Calculated properties

Within PBEsol+D3, Al3PSb2 (Imm2, #44) (+3% biaxial strain in the (001) plane) is found to have a theoretical energy gap of 0.77 eV.
Within DD-RSH-CAM, AlSeF (C2/m) is found to have a theoretical minimum direct band gap of 5.617 eV.
ZnO (F-43m, #216) (+4.5% uniaxial strain along [001]) was studied in PBEsol+D3, where its ΔE vs. the undeformed cell equals 3.592 meV/atom and its axial stress under uniaxial loading (tensile positive) equals 2.443 GPa.
Within r²SCAN+SOC, Ti3Mo5 (Amm2) is found to have an electronic DOS in a window of about ±0.2 eV centered on the Fermi energy of 1.096 states/eV per atom.
Within r²SCAN+D4, RbAg3Te2 (P-3m1, #164) (+1.6% biaxial strain in the (0001) plane) is found to have a mean atomic volume of 35.4 Å³/atom. When unstrained RbAg3Te2 (C2/m) is measured, the volume is 28.47 Å³/atom (diffraction).
Li3VO4 (P-43m, #215) was studied in PBEsol, where its formation energy per atom equals -2.41 eV/atom.
Within HSE03, RhPtAl2 (P4/mmm, #123) is found to have a mean atomic volume of 13.7 Å³/atom.
Within r²SCAN+D3(BJ), NbPt2S3Se3 (Cm, #8) is found to have a formation energy per atom of -0.61 eV/atom.